First-principles data

BaZrSe3 (I4/mcm) by RS-DDH => calculated VBM–CBM gap 1.10 eV
Ba2SrCoSe6 (Fm-3m) by PET-OMat-S (machine-learned potential) => formation energy per atom -1.02 eV atom⁻¹
SnZr3Se6Te2 (P3m1), at 4.5 GPa by r2SCAN+rVV10 => cell volume per atom 24.6 Å^3/atom
CoZr4N5 (I4/m) by PET-OMat-S (machine-learned potential) (remark: not the ground state) => formation energy per atom -1.41 eV atom⁻¹
Ga5NAs3Sb (Cm), same cell size and shape as In5NAs3Sb by HSE06 hybrid DFT => calculated VBM–CBM gap 0.00 eV
Y2Cr2C3 (C2/m), (001) biaxial strain, ε = +2% by r2SCAN meta-GGA => unit-cell edge length a 10.59 Å, unit cell dimension b 3.447 Å, lattice parameter c 5.453 Å, density ρ 5.506 g cm⁻³, average nearest-neighbour interatomic distance 2.083 Å, shortest C–neighbor distance in the first coordination shell 1.908 Å
ReCo3 (P6_3/mmc), same cell size and shape as ReIr3 by LDA+SOC => largest atomic spin magnetic moment 0.664 μB, maximum absolute site-resolved orbital moment m_orb 0.060 μB
Pt4S3Se3Te2 (Cm) by rev-vdW-DF2 => cell volume per atom 20.6 Å^3/atom
TiS3 (P2_1/m), +1.5% [010]/[001] shear strain by HSE06+D3 => calculated smallest direct gap 1.078 eV, direction-averaged hole mass m_h (harmonic mean) 0.636 mₑ, energy difference ΔE with respect to the unstrained lattice 0.147 meV per atom, shearing stress 0.184 GPa [lab value: unstrained TiS3 (P21/m): band gap = 1.3 eV, hole mass = 0.37 m_e (along a, nano-ARPES)]
FeCo4Cu3 (Pmmm), (100) biaxial strain, ε = +2% by r2SCAN meta-GGA => density of electronic states g(E) within roughly 0.2 eV on either side of the Fermi level 0.532 states/eV per atom, spin polarization P close to the Fermi level -57.05 %, largest atomic spin magnetic moment 3.117 μB
TiNbSb (P4/nmm) by HSE06 hybrid DFT => calculated VBM–CBM gap 0.00 eV
Ta5Mo2 (C2/m) by EAM (force field) => bulk modulus B_0 207 GPa
CaMgSn2O6 (Pmn2_1) by DFT (PBEsol) => calculated VBM–CBM gap 2.38 eV
CuTeAsSe (R3m) by HSE06 hybrid DFT => formation energy per atom -0.05 eV atom⁻¹
InB3N4 (Cm) by r2SCAN+rVV10 => polycrystalline transverse sound velocity 3.737 km s⁻¹, Debye temperature from elastic constants 577.1 K
Sc2Se3 (Fddd), under uniaxial strain of +1.5% in the [001] direction by BEEF-vdW => cell volume per atom 25.0 Å^3/atom
LaZnAl2Ge (I4mm) by vdW-DF-C09 => density of electronic states g(E) within roughly 0.2 eV on either side of the Fermi level 0.485 states/eV per atom
RhCo3 (Imm2) by PET-OMat-S (machine-learned potential) (remark: without LO-TO splitting) => maximum zone-center phonon frequency (no LO-TO splitting) 277 1/cm
MnIn2SnO6 (R3), (10-10) biaxial strain, ε = +1.5% by DFT (PBEsol) => cell volume per atom 12.5 Å^3/atom
CoIrGe2 (P21) by MACE-MPA-0 (machine-learned potential) => cell volume per atom 13.9 Å^3/atom
UNiP2 (P4/nmm) by DFT (PBEsol) => elastic modulus C13 123.8 GPa, elastic modulus C33 196.5 GPa, elastic modulus C44 83.23 GPa, largest atomic spin magnetic moment 1.093 μB, Poisson's ratio from the Hill-averaged bulk and shear moduli 0.301, longitudinal sound velocity v_l (polycrystalline) 5.105 km s⁻¹
ordered Hf0.5Zr0.5Ta2MoC3 (Pm) by HSE06 hybrid DFT => cell volume per atom 12.3 Å^3/atom
SbBS (R-3m) by HSE06 hybrid DFT => density of electronic states g(E) within roughly 0.2 eV on either side of the Fermi level 0.104 states/eV per atom
Mn3FePd4 (P2/m), (001) biaxial strain, ε = +1% by DFT (PBEsol) => unit-cell edge length a 4.545 Å, unit cell dimension b 2.872 Å, lattice parameter c 8.917 Å, density ρ 9.427 g cm⁻³, average nearest-neighbour interatomic distance 2.649 Å, shortest Pd–neighbor distance in the first coordination shell 2.635 Å